CrMnO4 in Cmmm, orthorhombic by PBEsol -> average volume per atom 9.2 Å³/atom; vs measured: CrMnO4 (Cmcm): volume 12.84 Å³/atom (298 K, diffraction)
TaNb3As2P2 in Cm, monoclinic, +1% biaxial strain parallel to (001) by PBEsol -> strain-induced change in total energy 2.979 meV/atom, mean in-plane stress σ_∥ (positive = tensile) 3.068 GPa
CoRuGeSi in P21, monoclinic by LDA (remark: doubtful) -> density of states N(E) averaged over approximately E_F ± 0.2 eV 0.734 states/eV per atom
Ge2SSe3 in C2, monoclinic, +2.4% equibiaxial strain in (001), other strain components zero by r2SCAN -> calculated minimum direct energy gap 2.323 eV
InBGe in P63/mmc, hexagonal by r2SCAN -> average volume per atom 19.0 Å³/atom
SnGe2O6 in C2, +1.2% biaxial strain in the (001) plane by TPSS -> strain-induced change in total energy 0.353 meV/atom, mean in-plane stress σ_∥ (positive = tensile) 0.495 GPa
IrCo3Si4 in Pm, monoclinic by PET-OMat-S (machine-learned potential) -> formation energy from the elements -0.55 eV atom⁻¹
CsBa2PI2 in P-6m2, hexagonal, sheared by +3.38% between the [0001] and [11-20] axes by LDA -> CBM effective mass 0.37 m0
NbReMo2Se8 in Imm2, orthorhombic by optB88-vdW -> wavenumber of the lowest-lying optical phonon at the Brillouin zone centre (negative if imaginary) 20.16 cm^-1
HfWMo2N4 in P2/m, monoclinic, P = 6 GPa by PBE -> longest N–neighbour distance in the first coordination sphere 2.231 angstrom, relative change in volume ΔV/V_0 -1.772 %
NaCl-type lithium hydride, sheared by +3.6% between the [110] and [001] axes by MACE-MPA-0 (machine-learned potential) -> strain-induced change in total energy 1.611 meV/atom, shearing stress 1.811 GPa
PbFI, nanosheet, biaxially strained in plane by +1.5% by r2SCAN -> calculated energy band gap 2.70 eV
Ge2ZrSiO6 in Pmm2 by SevenNet-0 (machine-learned potential) -> average volume per atom 12.6 Å³/atom
InGaTe2 in I222, -1.5% biaxial strain in the (001) plane by PBE -> strain-induced change in total energy 2.096 meV/atom, mean in-plane stress σ_∥ (positive = tensile) -0.733 GPa
MoSe2 (molybdenum(IV) selenide), nanosheet, biaxially strained in plane by -1% by RPBE -> ionisation energy 5.19 eV
Al4Se3S in P3m1, trigonal by PBE+D3(BJ) (remark: without LO-TO splitting) -> highest Γ-point phonon frequency 470 cm^-1
periclase (magnesium monoxide), -0.8% strain applied along the [111] axis by PBE+D3(BJ) -> one-third of the trace of the high-frequency dielectric tensor 3.147, n_∞ (orientational average) 1.774, n_e − n_o -0.003; vs measured: unstrained MgO (cubic, Fm-3m): electronic permittivity 2.964; unstrained MgO (periclase, Fm-3m): refractive index 1.74 (visible light)
ZrGeSiO6 in P2 by WC (remark: doubtful: it includes the strain energy of another functional's geometry) -> formation energy from the elements -2.44 eV atom⁻¹
MnP-type chromium(III) phosphide by PBEsol -> average volume per atom 11.7 Å³/atom; vs measured: volume 12.47 Å³/atom (diffraction)
ScB3N4 in Imm2, orthorhombic, cell parameters taken from AlB3N4 by PBE -> density of states N(E) averaged over approximately E_F ± 0.2 eV 0.134 states/eV per atom
body-centered cubic molybdenum by PBEsol -> density of states N(E) averaged over approximately E_F ± 0.2 eV 0.619 states/eV per atom, average v_F 7.944 10⁵ m/s, shear modulus (VRH average) 124.9 GPa, aggregate Young's modulus Y (VRH) 326.1 GPa, elastic tensor component C11 492.5 GPa, elastic tensor component C12 172.9 GPa; vs measured: shear modulus 123 GPa (isotropic-solid value), Young's modulus 325 GPa (bcc), C11 450 GPa (bcc), C12 179 GPa (single crystal)
W2MoC2Si in Amm2, orthorhombic, sheared by +2.25% between the [001] and [010] axes by vdW-DF-cx -> density of states N(E) averaged over approximately E_F ± 0.2 eV 0.428 states/eV per atom
RbMgHBr2 in Pmmm, orthorhombic by PBE+U (remark: doubtful) -> hole effective mass m_h* harmonically averaged over directions 1.775 m0
AgBr (silver monobromide) in Cmcm, orthorhombic, cell parameters taken from InBr by GLLB-SC -> CBM effective mass 0.28 m0; vs measured: unstrained AgBr (Fm-3m): electron mass 0.2875 m_e (polaron mass, extrapolated to 0 K, cyclotron resonance)